Computed values

| formula | space group | measured | method | volume in the random-phase approximation [Å^3/atom] |
|---|---|---|---|---|
| BaAl2Te4 | Cccm | BaAl2Te4 (P4/nbm): volume 34.77 Å³/atom (diffraction) | the RPA on the volume (on PBEsol's orbitals) | 35.16 |